When Rb₂NaMnH₆ (space group P-3m1) is calculated with SevenNet-0 (machine-learned potential), the enthalpy of formation is -0.18 eV atom⁻¹.
As measured, unstrained BaIn2O4 (monoclinic, P21/c) has a band gap of 2.8 eV (powder, diffuse reflectance). When BaIn₂O₄ (space group I4/mmm) (on the lattice of SrIn2O4) is calculated with HSE06+D3(BJ), the theoretical direct band gap is 2.462 eV.
When beta-MoGe₂ (+3% uniaxial strain along [100], other dimensions held) is calculated with r²SCAN, the average nearest-neighbor distance is 2.672 Å, the shortest center-to-vertex distance in the Mo coordination polyhedron is 2.725 Å and the largest Mo–ligand distance in the first coordination shell is 2.773 Å.
We ran DFT-LDA on CsNa2OCl (space group P4/mbm) and found that its average volume per atom is 23.6 Å³ per atom.
When C₆Br₆ (space group P2₁/c) is calculated with r2SCAN+D3(BJ), the enthalpy of formation is 0.04 eV atom⁻¹.
We ran DD-PBE0+SOC on C₁₈H₁₂ClN₃O₃ (space group P-1) and found that its theoretical energy band gap is 4.32 eV.
We ran r²SCAN on Ga₃VO₇ (space group R3m) and found that its enthalpy of formation is -2.22 eV atom⁻¹.
We ran vdW-DF2 on MgMnO₃ (space group Cmcm) (remark: not the ground state) and found that its net magnetic moment μ is 0.60 μB/atom.
When ReCo₂Ge (space group Fm-3m) (on the lattice of MnCo2Ge) is calculated with DFT-LDA, the average DOS within approximately ±0.2 eV of the Fermi level is 1.657 states/eV per atom, the average Fermi velocity is 1.967 10⁵ m/s, the degree of spin polarisation around E_F is -23.36 % and the largest on-site spin moment is 0.279 μ_B.
When Mg₆SnAl (space group P4/mmm) (+1% biaxial strain in the (100) plane) is calculated with vdW-DF2, the average volume per atom is 23.0 Å³ per atom.
We ran MACE-MPA-0 (machine-learned potential) on Hf₂PdN (space group Cmcm) (remark: without LO-TO splitting) and found that its highest optical phonon frequency at Γ is 403 cm^-1.
We ran r²SCAN on NaLi3ZrSe2S2 (space group Cmm2) and found that its energy at which optical absorption first reaches 10 per micrometre is 3.776 eV, its optical reflectance for 589 nm light is 13.66 %, its RI at 589 nm is 2.172, its extinction coefficient k at 589 nm is 0.000, its RI at 193 nm is 1.565 and its extinction coefficient k at 193 nm is 1.290.
When TaRuFe₂ (space group P4/mmm) is calculated with GGA-PBEsol, the average DOS within approximately ±0.2 eV of the Fermi level is 1.110 states/eV per atom, the average Fermi velocity is 3.495 10⁵ m/s, the degree of spin polarisation around E_F is -28.88 %, the largest on-site spin moment is 1.250 μ_B, the magnetocrystalline anisotropy K per atom (K > 0 for an easy axis) is -0.163 meV atom⁻¹ and the MAE per unit volume (positive for easy-axis anisotropy) is -2.037 MJ/m³.
When BaPb₂Te₂Se (space group Immm) (on the lattice of SrPb2Te2Se) is calculated with r²SCAN, the m_e* is 0.20 m0.
When Ga2TeS (space group R3m) (-1% uniaxial strain along [1-100]) is calculated with r2SCAN+D3(BJ), the elastic strain energy is 0.730 meV atom⁻¹ and the σ_uniaxial (tensile > 0) is -0.834 GPa.
When Cs2NiH4 (space group I4/mmm) is calculated with OFR2 (remark: doubtful: it includes the strain energy of another functional's geometry), the enthalpy of formation is -0.23 eV atom⁻¹.
When AgBC₄As₄ (space group P-43m) is calculated with GGA-PBEsol, the average volume per atom is 30.0 Å³ per atom.
When K₂ReF₆ (space group P-3m1) is calculated with GGA-PBEsol, the incompressibility is 30 GPa.
We ran DFT-LDA on Fe₃Al₂Si (space group P-3m1) (+2% biaxial strain in the (0001) plane) and found that its average DOS within approximately ±0.2 eV of the Fermi level is 0.905 states/eV per atom, its degree of spin polarisation around E_F is -44.80 % and its largest on-site spin moment is 0.438 μ_B.
When Cd₂ZnS₂Se (space group Cmc2₁) is calculated with MACE-MPA-0 (machine-learned potential), the average volume per atom is 25.3 Å³ per atom.
When Sr4AuIn3 (space group Pmm2) is calculated with HSE, the theoretical energy band gap is 0.00 eV.
We ran r²SCAN on BeP₂ (space group P2₁/c) (+1% biaxial strain in the (010) plane, other dimensions held) and found that its hole eff. mass (directional harmonic avg.) is 0.437 m0, its elastic strain energy is 2.086 meV atom⁻¹ and its mean in-plane stress σ_∥ (positive = tensile) is 2.083 GPa.
We ran r2SCAN+rVV10 on ordered In₀.₅Sc₀.₅N (space group P-3m1) and found that its mass per unit volume is 5.549 g/cc, its average nearest-neighbor distance is 2.158 Å, its a-axis length is 3.736 Å, its unit cell dimension c is 9.296 Å and its avg. NN distance at the In site (5 neighbors) is 2.250 Å.
When C₈H₁₈As₂O₄ (space group C2/m) is calculated with HSE06+D3(BJ), the theoretical energy band gap is 5.56 eV.
When Zr₂WRu₃Si₃ (space group Amm2) (+1.5% biaxial strain in the (001) plane) is calculated with GGA-PBEsol, the average volume per atom is 15.2 Å³ per atom.
We ran PET-OMat-S (machine-learned potential) on Zr₂BP (space group Cmcm) and found that its average volume per atom is 16.4 Å³ per atom.
When Fr2AgF6 (space group Fm-3m) is calculated with r²SCAN, the enthalpy of formation is -1.98 eV atom⁻¹.
We ran CHGNet 0.3.0 (machine-learned potential) on ZnNi3O4 (space group Pm-3n) (remark: without LO-TO splitting) and found that its highest optical phonon frequency at Γ is 422 cm^-1.
We ran MACE-MPA-0 (machine-learned potential) on Mn₄Fe₃Ni (space group I4/mmm) and found that its enthalpy of formation is 0.05 eV atom⁻¹.
We ran MACE-MPA-0 (machine-learned potential) on SnPtO₄ (space group I4₁md) and found that its enthalpy of formation is -1.19 eV atom⁻¹.
We ran GGA-PBEsol on Ti₈SiC₃ (space group R-3m) and found that its average volume per atom is 14.4 Å³ per atom.
In the lab, LiTaO3 (R3c) shows a longitudinal speed of sound of 6.19 km/s and a transverse speed of sound of 3.6 km/s. In the lab, LiTaO3 (trigonal, R3c) shows a Poisson's ratio of 0.207 (298 K, Hill average of single-crystal elastic constants) and a Debye temperature of 527.6 K (298 K, from elastic constants, Hill average of measured adiabatic single-crystal elastic constants). When LiTaO3 (space group Pm-3m) is calculated with GGA-PBEsol, the ν_VRH is 0.278, the polycrystalline longitudinal sound velocity is 7.396 km s⁻¹, the transverse acoustic velocity v_T in polycrystalline form is 4.099 km s⁻¹ and the θ_D^el is 591.8 K.